MnIr2 [C2/m] by DFT (PBEsol) (remark: not the ground state; doubtful) => V/N 12.9 Å³/atom
CaUSi4 [C2/c, monoclinic] by SevenNet-0 (machine-learned potential) => V/N 19.2 Å³/atom
C7H4Cl2O [P2_1, monoclinic], +1.5% (001) biaxial strain by r²SCAN+D3(BJ) => V/N 12.4 Å³/atom; vs experimental value: unstrained C7H4Cl2O (P21): volume 12.56 Å³/atom (120 K, diffraction)
IrMn3Ag2 [Pm, monoclinic], -2% (001) biaxial strain by r2SCAN meta-GGA => V/N 15.4 Å³/atom
Rh3Ni3Ag2Al8 [P4/mmm, tetragonal] by HSEsol => V/N 13.1 Å³/atom
lead metastannate [P4/mbm, tetragonal] by MACE-MPA-0 (machine-learned potential) => V/N 14.0 Å³/atom; vs experimental value: PbSnO3 (Fd-3m): volume 15.39 Å³/atom (diffraction)
Cu3AlS4 [I-42m] by r2SCAN meta-GGA => V/N 17.9 Å³/atom
Hf4GaC2Te [P-6m2, hexagonal] by r2SCAN meta-GGA => V/N 16.8 Å³/atom
Ag7Mg [Fmmm, orthorhombic] by r²SCAN+SOC => V/N 17.3 Å³/atom
stannite copper zinc silicon sulfide [I-42m, tetragonal] by DFT (PBEsol) => V/N 17.6 Å³/atom; vs experimental value: Cu2ZnSiS4 (Pmn21): volume 18.26 Å³/atom (296 K, diffraction)
PbGe4Se3Te2 [I4mm, tetragonal] by DFT (PBEsol) => V/N 25.5 Å³/atom
BaZnGa2Ge [C2, monoclinic] by r2SCAN meta-GGA => V/N 22.2 Å³/atom